compound	symmetry	system	method	polycrystalline longitudinal sound velocity [km s⁻¹]	speed of sound (shear waves, polycrystal) [km s⁻¹]	θ_D^el [K]	lab value
K3AuO	Pm-3m, No. 221	biaxially strained by -0.5% in the (001) plane	PBEsol	3.146	1.810	197.6	-
ordered InSb0.75As0.25	P-43m, No. 215	-	PET-OMAD-S (machine-learned potential)	3.535	1.909	198.0	-
zincblende ZnSe	-	-	PET-OMAD-S (machine-learned potential)	4.310	2.282	269.5	longitudinal speed of sound = 4.27 km/s (298 K), transverse speed of sound = 2.46 km/s, Debye temperature = 271 K (zincblende, calorimetric, low-temperature limit)
TiNiSb	F-43m, No. 216	-	PET-OMAD-S (machine-learned potential)	4.990	2.450	319.4	-
antifluorite Rb2Se	-	biaxially strained by +2.4% in the (001) plane	PBEsol	2.652	1.465	138.6	-
TiRuAl	I4mm, No. 107	-	PBEsol	6.460	3.439	469.7	-
Na4H3F	Pm-3m, No. 221	-	PBE	5.755	3.553	486.3	-
Mo3Ni	Pm-3m, No. 221	-	EAM (force field)	4.000	1.815	242.7	-
RuOsSi2	P4/mmm, No. 123	-	PBEsol	6.378	3.345	479.7	-
ordered In0.5Al0.5P	P-4m2, No. 115	-1.6% uniaxial deformation along [110]	PBEsol	5.866	3.192	374.7	-
A15 Mo3Si	-	-	PBEsol	7.065	3.911	533.2	Debye temperature = 560 K (polycrystal, calorimetric, low-temperature specific heat)
rock-salt AgCl	Fm-3m	-	LDA	3.632	1.194	151.1	longitudinal speed of sound = 3.132 km/s (rock salt, 293 K, Hill average of single-crystal constants, ultrasonic pulse), transverse speed of sound = 1.206 km/s (rock salt, 300 K, Hill average of single-crystal constants, ultrasonic pulse), Debye temperature = 183 K (298 K, calorimetric, room temperature fit)
fcc Cu	-	-	SevenNet-l3i5 (machine-learned potential)	4.833	2.121	313.2	longitudinal speed of sound = 4660 m/s (sheet, grade M-1, acoustic wave velocities), transverse speed of sound = 2.26 km/s (293 K, isotropic solid), Debye temperature = 344 K (calorimetric, limit T to 0 K)
C	Fd-3m, No. 227	-	rev-vdW-DF2	17.91	12.15	2209	longitudinal speed of sound = 18.6 km/s (diamond), transverse speed of sound = 12.8 km/s (diamond), Debye temperature = 1850 K (diamond, 300 K, calorimetric)
NaLi2P	Fm-3m, No. 225	-	PET-OMat-S (machine-learned potential)	6.360	3.788	503.8	-
Zr2N2S	P-3m1, No. 164	biaxially strained by -1% in the (0001) plane	PBEsol	7.182	3.877	533.7	-
B2 LuAu	-	-	PET-MAD-S 1.6 (machine-learned potential)	3.060	1.455	175.7	-
Y2TlAg	Fm-3m, No. 225	-	PBEsol	3.635	1.878	215.0	-
ZrPtGe	F-43m, No. 216	-	PET-OMAD-S (machine-learned potential)	4.688	2.383	296.9	-
β-SrBr2	Fm-3m	-	PET-OMAD-S (machine-learned potential)	3.255	1.601	167.8	-
YRh2	Fd-3m, No. 227	-	PET-OMAD-S (machine-learned potential)	5.162	2.682	346.5	-
half-Heusler LiGaSi	-	-	PET-OMAD-S (machine-learned potential)	5.793	3.458	446.1	-
ordered KI0.25Cl0.75	Pm-3m, No. 221	-	PBE	3.321	1.879	187.5	-
Ca6As2PI3	C2/m, No. 12	-	PBEsol	4.113	2.400	256.6	-